Computed values

r2SCAN predicts that dreyerite (BiVO$_{4}$) ([001] axis strained uniaxially by +3%) has a lattice constant a of 7.234 Å, a lattice constant c of 6.647 Å, a density of 6.184 g/cm³, a mean distance to the nearest neighbour of 1.829 Å, a shortest distance from Bi to its first shell of neighbours of 2.365 Å and a longest distance from Bi to its first shell of neighbours of 2.577 Å. As measured, unstrained BiVO4 (I41/amd) has a = 7.307, c = 6.466 Å. As measured, unstrained BiVO4 (dreyerite, I41/amd) has a density of 6.25 g/cm³ (X-ray). PET-OMAD-S (machine-learned potential) gives Ir3Te8 (R-3) (remark: without LO-TO splitting) a highest zone-center phonon of 187 cm-1. HSE06 gives TaNb$_{6}$Au (Pm-3) a shear modulus (Hill average) of 68.47 GPa, a Young's modulus (Hill average) of 183.9 GPa, an elastic constant C11 of 303.9 GPa, an elastic constant C12 of 140.8 GPa, an elastic constant C44 of 60.92 GPa and a Poisson's ratio (Hill average) of 0.343. r2SCAN predicts that Sr$_{6}$AlFeO$_{2}$ (Fm-3m) ([111] axis strained uniaxially by -1.5%) has a theoretical band gap of 0.0 eV. HSE06 predicts that SrCu2O2 (I41/amd) has a volume of 15 Å³/atom. PET-OMAD-S (machine-learned potential) gives SnSi$_{4}$ (Imma) a volume of 22 Å³/atom. BEEF-vdW predicts that Ge3STe2 (Cm) has a theoretical band gap of 0.6 eV. PBEsol predicts that InPdF$_{3}$ (Pm-3m) has a volume of 15 Å³/atom. rVV10 predicts that cinnabar-type HgSe has a volume of 28 Å³/atom. Measurements on HgSe (F-43m) find a volume of 28.15 Å³/atom (diffraction). optB88-vdW gives CsLi$_{5}$Bi$_{2}$ (P3m1) a formation energy of -0.5 eV/atom. PBEsol gives Ba$_{2}$CaGeTe$_{4}$ (P2/m) (same cell size and shape as Ba$_{2}$CaSnTe$_{4}$) (remark: without LO-TO splitting) a highest zone-center phonon of 171 cm-1. DD-RSH-CAM predicts that MnCd3Se4 (P-42m) has a largest spin moment on one atom of 4.594 μB. PBEsol gives Au3BiTe4 (C2/m) (on the lattice of Ag3BiTe4) a density of states within about 0.2 eV of the Fermi level of 0.359 states/eV per atom. MVS predicts that GaAlAsSb (Pmc2$_{1}$) (remark: doubtful) has an electron effective mass of 0.19 m_e. r2SCAN+D3(BJ)+SOC gives Ba3SrNb2O9 (P-3m1) (-3% biaxial strain in the (10-10) plane) a theoretical band gap of 3.4 eV. HSE06 predicts that LiYS$_{2}$ (P-3m1) has a lattice constant a of 3.840 Å, a lattice constant c of 6.450 Å, a density of 3.225 g/cm³ and a mean distance to the nearest neighbour of 2.735 Å.